DFT results

DFT-r2SCAN gives Au₂PdSn (space group P6̄m2) a calculated band gap of 0.0 eV. GFN1-xTB (tight binding) gives cubic BAs (space group F4̄3m) (+1.2% biaxial strain in the (110) plane) a calculated band gap of 1.2 eV. Experimentally, unstrained BAs (cubic (zinc blende), F-43m) has a band gap of 1.82 eV (single crystal, 300 K, UV-visible absorption). optB88-vdW predicts that delafossite CuRhO₂ (space group R3̄m) has a calculated band gap of 0.7 eV. Measurements on it find an optical gap of 1.9 eV (roughly, at an unstated temperature, by diffuse reflectance, on a powder). HSE03 predicts that TiPdSi (space group F-43m) (on the lattice of HfPdSi) has a calculated band gap of 0.8 eV. HSE06@PBE gives rock salt NaBr a calculated band gap of 5.3 eV. Experiment gives NaBr (Fm-3m) a band gap of 7.5 eV (NaCl structure). DFT-PBEsol gives ScInN₂ (space group R3m) (+1.6% biaxial strain in the (0001) plane, other dimensions held) a calculated band gap of 1.2 eV. MS2 predicts that TiVC₂ (space group P4/mmm) has a calculated band gap of 0.0 eV. GW (G₀W₀@PBEsol) predicts that Al2AsSb (space group P-4m2) (at 2 GPa) has a calculated band gap of 1.3 eV. HSE03 predicts that InAlN₂ (space group P3m1) has a calculated band gap of 1.9 eV. When Al0.5In0.5N (alloy, wurtzite, P63mc) is measured, the optical gap is 2.56 eV (film, sputtered on sapphire, degenerate n-type 10^20-10^21 cm-3, Burstein-Moss shifted). HSE06@PBE predicts that layered perovskite K₂MgF₄ has a calculated band gap of 8.9 eV. WC predicts that Li₂ZnCdAs₂ (space group P4̄m2) has a calculated band gap of 0.2 eV. optB88-vdW gives NiAs-type IrSn (+1.6% biaxial strain in the (0001) plane) a calculated band gap of 0.0 eV. HSE06@PBE predicts that fluorite-type SrCl₂ (space group Fm3̄m) (-4.5% uniaxial strain along [111], other dimensions held) has a calculated band gap of 6.8 eV. Experimentally, unstrained SrCl2 (Fm-3m) has a band gap of 7.5 eV (Cl K and L2). GW (G₀W₀@PBE) predicts that Al₂AsP (space group P4̄m2) has a calculated band gap of 1.8 eV. GLLB-SC gives B1 BaS a calculated band gap of 4.4 eV. As measured, BaS (Fm-3m) has a band gap of 3.8 eV (rock salt, indirect). DFT-r2SCAN gives famatinite Cu₃SbS₄ (space group I4̄2m) (+0.75% shear strain between [110] and [001]) a calculated band gap of 0.0 eV. Experiment gives unstrained Cu3SbS4 (famatinite, I-42m) a band gap of 0.74 eV (298 K).